DFT results

Sn2Se3 (P-3m1) / mBEEF / density of electronic states g(E) within roughly 0.2 eV on either side of the Fermi level 0.455 states/eV per atom
IrPd5As (P4/mmm) / LDA+SOC / density of electronic states g(E) within roughly 0.2 eV on either side of the Fermi level 1.129 states/eV per atom / largest atomic spin magnetic moment 0.009 μ_B
ordered Sn0.5Ge0.5 (P-3m1, no. 164), +1.6% biaxial (0001) strain at constant perpendicular cell length / LDA (VWN) / density of electronic states g(E) within roughly 0.2 eV on either side of the Fermi level 0.237 states/eV per atom / average electron speed at the Fermi level 3.953 10⁵ m/s
TiTa2Nb3 (P4/mmm, no. 123), under uniaxial strain of +3% in the [110] direction / DFT-HSE06 / density of electronic states g(E) within roughly 0.2 eV on either side of the Fermi level 1.391 states/eV per atom / strain energy per atom 4.461 meV atom⁻¹ / uniaxial stress (+ tensile, − compressive) 2.840 GPa
GdIr2Ga2 (I4/mmm, no. 139) / DFT-r2SCAN / density of electronic states g(E) within roughly 0.2 eV on either side of the Fermi level 0.451 states/eV per atom / near-E_F spin polarization -12.55 % / largest atomic spin magnetic moment 7.157 μ_B
Cu7Co (Fm-3m, no. 225) / DFT-HSE06 (remark: not the ground state) / density of electronic states g(E) within roughly 0.2 eV on either side of the Fermi level 0.244 states/eV per atom / near-E_F spin polarization 1.39 % / Hill shear modulus 56.71 GPa / Young's modulus (Voigt–Reuss–Hill average) 148.1 GPa / C11 171.1 GPa / C12 105.4 GPa
Mg2CuSn (F-43m) / WC / density of electronic states g(E) within roughly 0.2 eV on either side of the Fermi level 0.426 states/eV per atom
SrMgPdGe2 (I-4m2, no. 119), +1.5% shear, axes [100] and [001] / DFT-r2SCAN / density of electronic states g(E) within roughly 0.2 eV on either side of the Fermi level 0.311 states/eV per atom / strain energy per atom 0.764 meV atom⁻¹ / τ 0.772 GPa
Ga3SbN3As (P3m1, no. 156) / DFT-PBEsol / density of electronic states g(E) within roughly 0.2 eV on either side of the Fermi level 0.118 states/eV per atom
ScCdPt4 (F-43m, no. 216) / DFT-PBEsol / density of electronic states g(E) within roughly 0.2 eV on either side of the Fermi level 0.395 states/eV per atom / Hill shear modulus 77.29 GPa / Young's modulus (Voigt–Reuss–Hill average) 205.0 GPa / C11 270.3 GPa / C12 159.7 GPa / C44 96.72 GPa
Mo2TiSe6 (C2/m, no. 12), at the lattice parameters of Zr2TiSe6 / HISS / density of electronic states g(E) within roughly 0.2 eV on either side of the Fermi level 0.206 states/eV per atom
antiperovskite Co3InN / DFT-PBEsol / density of electronic states g(E) within roughly 0.2 eV on either side of the Fermi level 0.655 states/eV per atom / near-E_F spin polarization -30.47 % / largest atomic spin magnetic moment 0.800 μ_B
ZrZnSn (P63/mmc, no. 194) / DFT-r2SCAN / density of electronic states g(E) within roughly 0.2 eV on either side of the Fermi level 0.709 states/eV per atom / polarization-averaged intraband plasma energy 4.382 eV / bare in-plane plasma frequency ω_p,ab 3.670 eV / ω_p ∥ c 5.538 eV / ρ × λ (directional average) 12.84 10⁻¹⁶ Ω m² / (ρλ)_ab 19.37 10⁻¹⁶ Ω m²
Co2NbSi2 (I4/mmm, no. 139), +2.4% biaxial (100) strain at constant perpendicular cell length / DFT-PBEsol / density of electronic states g(E) within roughly 0.2 eV on either side of the Fermi level 0.533 states/eV per atom / strain energy per atom 21.93 meV atom⁻¹ / mean in-plane stress σ_∥ (positive = tensile) 11.05 GPa
CoNi3 (R-3m), +1.6% biaxial strain in the (0001) plane / MS-PBEl / density of electronic states g(E) within roughly 0.2 eV on either side of the Fermi level 1.003 states/eV per atom / average electron speed at the Fermi level 3.548 10⁵ m/s / near-E_F spin polarization -69.38 % / largest atomic spin magnetic moment 1.795 μ_B; vs expt.: unstrained CoNi3 (alloy, Fm-3m): ordered moment 1.9 μB (for Co, neutron diffuse scattering)
TaAu5 (Cmmm, no. 65) / optB88-vdW / density of electronic states g(E) within roughly 0.2 eV on either side of the Fermi level 0.724 states/eV per atom
Co2In2Ge (P-3m1, no. 164) / DFT-r2SCAN / density of electronic states g(E) within roughly 0.2 eV on either side of the Fermi level 0.711 states/eV per atom
NbMn4Al (F-43m, no. 216) / DFT (LDA) / density of electronic states g(E) within roughly 0.2 eV on either side of the Fermi level 1.486 states/eV per atom / largest atomic spin magnetic moment 0.001 μ_B / near-E_F spin polarization 54.21 %
CoPtGe (F-43m, no. 216) / DFT-PBEsol / density of electronic states g(E) within roughly 0.2 eV on either side of the Fermi level 0.576 states/eV per atom / average electron speed at the Fermi level 5.006 10⁵ m/s / Hill shear modulus 56.46 GPa / Young's modulus (Voigt–Reuss–Hill average) 154.7 GPa / C11 292.8 GPa / C12 150.2 GPa
ordered Sn0.125Si0.375Ge0.5 (P3m1, no. 156), P = 1 GPa / DFT-PBEsol / density of electronic states g(E) within roughly 0.2 eV on either side of the Fermi level 0.115 states/eV per atom
TaW2B6 (R-3m, no. 166), under uniaxial strain of -1.5% in the [11-20] direction / DFT-HSE06 / density of electronic states g(E) within roughly 0.2 eV on either side of the Fermi level 0.247 states/eV per atom / strain energy per atom 3.307 meV atom⁻¹ / uniaxial stress (+ tensile, − compressive) -8.322 GPa
PtSe (R3m, no. 160), (0001) plane strained biaxially by +3% / DFT (LDA) / density of electronic states g(E) within roughly 0.2 eV on either side of the Fermi level 0.507 states/eV per atom
silver (Ag) (Fm-3m, no. 225), under uniaxial strain of -1% in the [110] direction / TASK / density of electronic states g(E) within roughly 0.2 eV on either side of the Fermi level 0.241 states/eV per atom / average electron speed at the Fermi level 15.75 10⁵ m/s / polarization-averaged intraband plasma energy 9.688 eV / ρ × λ (directional average) 8.487 10⁻¹⁶ Ω m²; vs expt.: unstrained Ag (Fm-3m): plasma energy 9.01 eV (from infrared optical properties)
TaNi2Al (Fm-3m) / DFT (LDA) / density of electronic states g(E) within roughly 0.2 eV on either side of the Fermi level 0.559 states/eV per atom / average electron speed at the Fermi level 3.606 10⁵ m/s